Computed values

| Formula | Symmetry | Functional | Result | measured |
|---|---|---|---|---|
| Ca₃Ga₄Ge₂ | #189 | DFT (r2SCAN) | field gradient Vzz (Ca) 1.50 ×10²¹ V/m²; field gradient's asymmetry (Ca) 0.47; quadrupole coupling size (Ca) 1.48 MHz; highest NQR line (Ca) 0.310 MHz; field gradient Vzz (Ge) -14.9 ×10²¹ V/m²; field gradient's asymmetry (Ge) 0.00 | - |
| Au₂CuMg₃ | #65 | DFT (r2SCAN) | bulk modulus 87 GPa | - |
| MoFe2Ge3 | Pmc21 | r²SCAN + SOC | magnetic anisotropy constant 0.19 MJ/m³; magnetic anisotropy energy 0.053 meV per magnetic atom; magnetic anisotropy field 0.84 T; magnetic hardness parameter 0.85; bound on the energy product 67 kJ/m³; spin magnetisation 0.58 T | - |
| BrCaHS | #186 | hybrid DFT (HSE06) | calculated least direct gap 5.33 eV; calculated band gap with spin-orbit coupling 5.27 eV | - |
| O₄PdTe | #14 | DFT (r2SCAN) | gap slope with pressure 2.4 meV/GPa; calculated gap slope with log volume -0.38 eV; calculated least direct gap slope with log volume -0.09 eV; log moment slope with log volume 0.29; hydrostatic bulk modulus 159 GPa | - |
| BaScP | P4/nmm | r²SCAN+rVV10 | site moments (Ba) -0.04 μB; site moments (Sc) 0.25 μB | - |
| lithium tetrathioantimonate | #121 | DFT (r2SCAN) | field gradient Vzz (Sb) 0.187 ×10²¹ V/m²; field gradient's asymmetry (Sb) 0.00; quadrupole coupling size (Sb) 2.46 MHz; highest NQR line (Sb) 0.737 MHz; field gradient Vzz (S) 20.5 ×10²¹ V/m²; field gradient's asymmetry (S) 0.05 | - |
| CeNi₉Si₄ | #140 | DFT (r2SCAN) | calculated band gap 0.0 eV | band gap 0 eV (a metal, no gap) |
| C18H18N4NiO6 | P-1 | r²SCAN+rVV10 | energy above hull 156 meV/atom; cohesive energy 5.06 eV/atom; density 1.71 g/cm³ | - |
| F₁₁OV₃ | #7 | r²SCAN+U+rVV10 | magnetic moment 0.0 μB/atom | - |
| ordered Sn₀.₇₅Ge₀.₂₅Te | #123 | r²SCAN+rVV10 | mean Bader basin volume (Sn) 25.1 Å³; mean Bader basin volume (Ge) 22.2 Å³; mean Bader basin volume (Te) 36.4 Å³ | - |
| AlMgPt₂ | #225 | DFT (r2SCAN) | electrons per atom (filled shells, Pt 5d) 9.2; band centre from the Fermi level (filled shells, Pt 5d) -3.91 eV; electrons per atom (filled shells, Al 3p) 2.5; band centre from the Fermi level (filled shells, Al 3p) -4.50 eV | - |
| B₂CrHf | #38 | DFT (r2SCAN) | resistivity times mean free path along worst axis 195 ×10⁻¹⁶ Ω m² | - |
| C₂Hf₄SZn | #187 | DFT (r2SCAN) | permittivity at 633 nm (ε1) -0.88; permittivity at 633 nm (ε2) 15 | - |
| Sc2Zr | R32 | DFT (r2SCAN) | mean spins with what they induce (Zr) 0.23 μB | - |
| Cl₆I₂Na₃Pa | #12 | hybrid DFT (HSE06) | calculated band gap 2.2 eV | - |
| Ag₂F₄O₂Tc | #12 | DFT (r2SCAN) | magnetic moment 0.1 μB/atom | - |
| Nb2TeS3 | Pm | r²SCAN+rVV10 shifted to the HSE06 gap | refractive index at 589 nm (nearly perpendicular to the ab plane) 2.73; refractive index at 589 nm (at 36° from b) 3.08; refractive index at 589 nm (at 36° from a) 3.26 | - |
| LaPt₄Si₁₂ | #204 | DFT (r2SCAN) | plasma frequency 3.89 eV; rms Fermi velocity 4.15 ×10⁵ m/s; resistivity times mean free path 15.3 ×10⁻¹⁶ Ω m² | - |
| Cs2Sb4O11 | C2/m | r²SCAN shifted to the HSE06 gap | refractive index at long wavelengths 1.80; electronic permittivity 3.24; refractive index at 589 nm 1.83; birefringence at long wavelengths 0.021; birefringence at 589 nm 0.022; Abbe number 38 | - |
| F₂MgMnO₈P₂V | #1 | r²SCAN+U | formation energy -2.7 eV/atom | - |
| Al₇Sc | #225 | DFT (r2SCAN) | elastic constant (C11) 144 GPa; elastic constant (C12) 62.1 GPa; elastic constant (C44) 44.0 GPa | - |
| Rb₃S₃Tl | #12 | r²SCAN+rVV10 | nearest neighbours (Tl–S) 2.48 Å; nearest neighbours (Rb–S) 3.14 Å | - |
| Cl₁₀Gd₆Ni | #2 | r²SCAN+rVV10 | hole mass (at 3° from b) 0.83 m_e; hole mass (at 18° from the normal to the bc plane) 2.5 m_e; hole mass (at 3° from the normal to the ab plane) 12 m_e | - |